First-principles data

formula & symmetry & system & experiment & theory & remark & result \\
\hline
ordered GaP$_{0.2}$As$_{0.8}$ & R3m & under biaxial strain of +1.5% in the (0001) plane & - & GGA-PBEsol & - & strain normal to the (0001) plane -0.665 % \\
ordered Sn$_{0.5}$Ge$_{0.5}$O$_2$ & Pnc2 & - & - & GGA-PBEsol & - & volume 10.6 Å³/atom \\
Na6 Si1 Te1 & P$\bar{6}$m2 & - & - & PET-OMat-S (machine-learned potential) & without LO-TO splitting & top optical phonon 227 cm-1 \\
vacancy-ordered double perovskite cesium hexachlorotitanate & - & sheared by +1.5% between the [110] and [001] axes & - & GGA-PBEsol & - & energy relative to the unstrained cell 0.160 meV/atom; shear stress 0.114 GPa \\
Al4 In2 N1 Sb5 & P3m1 & - & - & PET-OMAD-S (machine-learned potential) & - & energy of formation 0.03 eV/atom \\
AuSbTe2 & R3m & -1.5% biaxial strain in the (0001) plane & - & LDA & - & volume 26.0 Å³/atom \\
Ca2HfPbO6 & P4/mmm & - & - & TPSS & - & energy of formation -2.41 eV/atom \\
α-quartz silicon dioxide & P3$_2$21 & +2% biaxial strain in (0001), no Poisson relaxation & - & GGA-PBEsol & - & mean distance to the nearest neighbour 1.622 Å; shortest distance from O to its first shell of neighbours 1.622 Å; longest distance from O to its first shell of neighbours 1.624 Å \\
NiZnSb & F-43m & on the lattice of NiMnSb & - & GGA-PBE & - & calculated band gap 0.00 eV \\
MgCd2Zn3O6 & C222 & +0.5% biaxial strain in the (010) plane & - & GGA-PBE & - & longest distance from Zn to its first shell of neighbours 2.033 Å; strain normal to the (010) plane -0.773 % \\
rhombohedral antimony triselenide & R$\bar{3}$m & - & Sb2Se3 (Pnma): volume = 26.92 Å³/atom (diffraction) & rev-vdW-DF2 & - & volume 27.8 Å³/atom \\
Pt1 S2 Se2 Sn1 & Pm & +1.2% uniaxial deformation along [010] & - & MACE-MPA-0+D3(BJ) (machine-learned potential) & - & volume 21.8 Å³/atom \\
TiO2 & Pnma & -4.5% biaxial strain in the (001) plane & unstrained TiO2 (anatase, I41/amd): smallest direct gap = 3.5 eV & GW (G₀W₀@PBEsol) & - & calculated smallest direct gap 5.056 eV \\
ordered K$_{1.5}$Rb$_{1.5}$Bi & P$\bar{6}$m2 & - & - & r2SCAN+D3(BJ) & doubtful: it includes the strain energy of another functional's geometry & energy of formation -0.49 eV/atom \\
zinc-blende GaSb & F-43m & +1.5% uniaxial strain along [110] & - & LDA & - & energy relative to the unstrained cell 1.650 meV/atom; uniaxial stress, positive in tension 1.236 GPa \\
vanadium aluminum oxide VAlO$_3$ & R32 & under biaxial strain of +1.5% in the (0001) plane & - & MACE-MPA-0 (machine-learned potential) & - & volume 9.8 Å³/atom \\